When cubic Ni2 Sc1 Zr1 in Fm-3m is calculated with LDA, the volume is 15 Å³ per atom.

When Pd2PtAu in P4/mmm is calculated with r²SCAN, the volume is 16 Å³ per atom.

We ran r²SCAN on orthorhombic Ba1 Hg1 Se2 in Amm2 (+2% uniaxial strain along [100]) and found that its volume is 32 Å³ per atom. Experiment gives unstrained Ba1 Hg1 Se2 (Pmc21) a volume of 30.76 Å³/atom (153 K, diffraction).

We ran PET-OMAD-S (machine-learned potential) on Tl2AsBi in I-42d and found that its volume is 35 Å³ per atom.

When hexagonal Co6 Ga1 Sn4 Zn1 in P6/mmm is calculated with PET-OMat-S (machine-learned potential), the volume is 16 Å³ per atom.

We ran r2SCAN+D3(BJ) on Al3N2P in I-4m2 and found that its volume is 13 Å³ per atom.

When rhombohedral Ag2 Ba1 Rh1 in R-3m is calculated with GGA-PBEsol, the volume is 24 Å³ per atom.

When trigonal N6 Ti1 Zr5 in P-3m1 is calculated with r2SCAN+rVV10, the volume is 12 Å³ per atom.

When rhombohedral Cd4 Mg1 S5 in R3m is calculated with optB88-vdW, the volume is 25 Å³ per atom.

When TaRhAu2 in P4/mmm is calculated with GGA-PBEsol, the volume is 16 Å³ per atom.

When tetragonal Ca2 Hf2 O7 Sr1 in I4/mmm is calculated with GGA-PBEsol, the volume is 14 Å³ per atom.

We ran HSE on cubic Ba2 Lu1 O6 V1 in Fm-3m and found that its volume is 14 Å³ per atom.

When cubic Cu1 Li1 Mg1 Sn1 in F-43m is calculated with GGA-PBEsol, the volume is 16 Å³ per atom.

When BaLaAu2As2 in P-3m1 is calculated with PET-OMat-S (machine-learned potential), the volume is 26 Å³ per atom.

We ran r²SCAN on triclinic P3 Pb1 Sb1 Sn2 Zn1 in P1 (+1% biaxial strain in the (100) plane) and found that its volume is 28 Å³ per atom.

We ran r2SCAN+D3(BJ)-ATM on rhombohedral Cd3 Se1 Te3 Zn1 in R3m (-2.25% biaxial strain in the (10-10) plane) and found that its volume is 31 Å³ per atom.

We ran r2SCAN+rVV10 on cubic Mg6 O8 Ti1 in Fm-3m and found that its volume is 10 Å³ per atom.

We ran MEAM (force field) on tetragonal Co1 Mn2 Ni1 in I-4m2 and found that its volume is 12 Å³ per atom.

We ran PET-OMAD-S (machine-learned potential) on HgTe in P3221 (+1% biaxial strain in the (11-20) plane) and found that its volume is 30 Å³ per atom. In the lab, unstrained HgTe (F-43m) shows a volume of 33.50 Å³/atom (diffraction).

When HfNbC in Fmmm is calculated with GGA-PBEsol, the volume is 13 Å³ per atom.

When rhombohedral Al1 In1 N2 in R3m is calculated with AM05, the volume is 13 Å³ per atom.

We ran r2SCAN-L on PtCu3 in Pm-3m (+1.2% biaxial strain in the (001) plane) and found that its volume is 13 Å³ per atom.

When trigonal Lu5 O9 Y1 in P31m is calculated with SevenNet-0 (machine-learned potential), the volume is 13 Å³ per atom.

We ran PET-MAD-S 1.6 (machine-learned potential) on trigonal P2 Sr1 Zn2 in P-3m1 and found that its volume is 20 Å³ per atom.